Calculated properties

Within HSE06, Bi2LuO4Br [P4/mmm] is found to have a theoretical bandgap of 2.32 eV.
TbMnSi [Pnma] was studied in r2SCAN, where its heat of formation equals -0.66 eV atom⁻¹.
Within r2SCAN, LiMg3Ga3 [C2/m] is found to have a magnetic moment per atom of 0.00 Bohr magnetons per atom.
CoB [Pnma] (wavelength: 633, thickness: 10) was studied in r2SCAN (remark: only rough, in a semimetal), where its ratio of the second-largest to the largest principal plasma energy equals 0.97.
Within r2SCAN+rVV10, a SnPb3Te4(110) slab [P4/mmm] is found to have an ionization potential (IP) of 4.53 eV.
Within r2SCAN, Sc4AsSe3 [R-3m] is found to have an atomic volume of 20.4 Å³/atom.
Ag4SO4Te [P2_13] was studied in r2SCAN+rVV10, where its atomic volume equals 16.2 Å³/atom.
Ag3Hg2In3Te8 [P-4] was studied in r2SCAN, where its r2SCAN electron-phonon coupling constant λ at a doping of 0.1 holes per atom equals 0.27, its logarithmic average phonon frequency ω_log at 0.1 holes per atom in r2SCAN equals 5.2 meV, its anisotropic T_c at a doping of 0.1 holes per atom (r2SCAN) equals 0.0 K and its SC transition temperature (r2SCAN, hole-doped, 0.1 h⁺/atom) equals 0.0 K.
Within PBEsol, InCoSc2 [P4/mmm] is found to have a ρ of 6.01 g/cm³, an E_hull (compound itself excluded from the hull) of 9 meV atom⁻¹ and a total density of states (TDOS) at E_F of 0.46 per eV per atom.
Within r2SCAN, Ba2SrSn2O7 [I4/mmm] is found to have a magnetic moment per atom of 0.00 Bohr magnetons per atom.
The (211) surface of Pd2ZrIn [Fm-3m] was studied in r2SCAN, where its electron work function equals 3.93 eV.
Within r2SCAN, Ca3AgZn [Pmc21] is found to have a heat of formation of -0.24 eV atom⁻¹.
Within r2SCAN+rVV10, the (10-14) facet of magnesite (MgCO3) is found to have an ionization potential (IP) of 7.11 eV.
Li2Ni3AlO6 [C2] was studied in r2SCAN+U (remark: without LO-TO splitting), where its top zone-centre optical mode equals 607 cm-1.
Sn3In8Sr3 [Immm] was studied in r2SCAN+rVV10, where its ρ equals 6.42 g/cm³, its E_hull (compound itself excluded from the hull) equals 31 meV atom⁻¹, its cohesive energy equals 3.07 eV atom⁻¹ and its total density of states (TDOS) at E_F equals 0.33 per eV per atom.
Within r2SCAN, Mo2Ca5N7 [P-1] is found to have a magnetic moment per atom of 0.00 Bohr magnetons per atom.
ScB4 [P4/mbm] was studied in r2SCAN, where its heat of formation equals -0.53 eV atom⁻¹.
Within r2SCAN, Mo2ScCsO8 [P-3m1] is found to have an atomic volume of 19.9 Å³/atom.
Within r2SCAN, Ga3Fe6Mn [P2_1/m] is found to have an atomic volume of 12.7 Å³/atom.
Within r2SCAN, AgLa3SiS7 [P6_3] is found to have an atomic volume of 23.1 Å³/atom. Experimentally, it has a volume of 22.67 Å³/atom (293 K, diffraction).
Ti5LaSr4O15 [C2/m] was studied in r2SCAN+rVV10, where its atomic volume equals 11.9 Å³/atom.
Ca2SrO3 [P-3m1] was studied in r2SCAN0, of the electrons alone, at long wavelengths, where its linear birefringence equals 0.001 and its real part of the refractive index equals 1.797.
The (010) surface of Ca3Se2S [Cc] was studied in r2SCAN+rVV10, where its E_surf equals 0.62 J m-2.
RhAs2 [P2_1/c] was studied in HSE06, where its heat of formation equals -0.69 eV atom⁻¹.